| formula | symmetry | functional | E$_{form}$ [eV per atom] | observed |
|---|---|---|---|---|
| K$_3$Cu$_3$P$_2$ | Cmcm | r2SCAN+rVV10 | -0.37 | - |
| Ruddlesden-Popper Ba$_2$ZrS$_4$ | - | hybrid DFT (HSE06) | -2.13 | - |
| BaTb$_2$NiO$_5$ | Immm | DFT (r2SCAN) | -3.07 | - |
| LiCl3 | C2/m | r2SCAN+rVV10 | -1.10 | - |
| CsC2O2 | C2/m | DFT (r2SCAN) | -1.11 | - |
| Ac(CN2)Cl | P21/m | DFT (r2SCAN) | -1.52 | - |
| Ba$_2$Ca$_2$TlSb | P4mm | DFT (r2SCAN) | -0.79 | - |
| Na2InPb | P4/mmm | r2SCAN+rVV10 | -0.18 | - |
| Mg2BiI | R-3m | r2SCAN+rVV10 | -0.60 | - |
| LuGe2 | Cmcm | r2SCAN+rVV10 | -0.62 | - |
| LiSrN | Pnma | r2SCAN+rVV10 | -0.65 | - |
| Be$_2$PdS$_3$ | Imm2 | DFT (r2SCAN) | -0.73 | - |
| Tc$_4$O$_{11}$F$_6$ | P$\bar{1}$ | DFT (r2SCAN) | -1.66 | - |
| In$_2$SiF$_6$ | C2/m | r2SCAN+rVV10 | -2.77 | - |
| AcPt$_2$ | P6/mmm | DFT (r2SCAN) | -1.12 | - |
| Rb3BiS4 | R3c | DFT (r2SCAN) | -0.92 | - |
| Ti6RuRh | Pm-3 | DFT (r2SCAN) | -0.35 | - |
| strontium hydride fluoride | P4/nmm | DFT (r2SCAN) | -2.38 | - |
| KSbO$_2$ | Ama2 | r2SCAN+rVV10 | -1.56 | - |
| CaGeN2 | I-42d | DFT (LDA) | -0.95 | - |
| PbBiTe$_4$ | P$\bar{3}$m1 | r2SCAN+rVV10 | -0.25 | - |
| SiS$_4$ | I$\bar{4}$2d | r2SCAN+rVV10 | -0.31 | - |
| calcium iron hydride | Fm$\bar{3}$m | DFT (r2SCAN) | -0.61 | - |
| CaAgZn | Pnma | DFT (r2SCAN) | -0.30 | - |
| B$_8$S$_{15}$ | Cm | DFT (r2SCAN) | -0.45 | - |
| LaGeI | R$\bar{3}$m | rev-vdW-DF2 | -1.15 | - |
| lead bromide | P$\bar{3}$m1 | rev-vdW-DF2 | -0.90 | PbBr2 (Pnma): formation enthalpy = -278.7 kJ/mol (standard enthalpy quoted from a thermochemical table) |
| BaPd2H3 | Cmmm | DFT (r2SCAN) | -0.45 | - |
| ThTe | Fm-3m | r2SCAN+rVV10 | -1.18 | - |
| L12 MnPt$_3$ | Pm$\bar{3}$m | DFT (r2SCAN) | -0.52 | - |
| calcium metaborate(I) | - | r2SCAN+rVV10 | -2.95 | formation enthalpy = -2031 kJ/mol, or -3.007 eV/atom (orthorhombic) |
| Zr2Cu | I4/mcm | DFT (r2SCAN) | -0.11 | Zr2Cu (I4/mmm): formation enthalpy = -32.85 kJ/mol (high-temperature calorimetry) |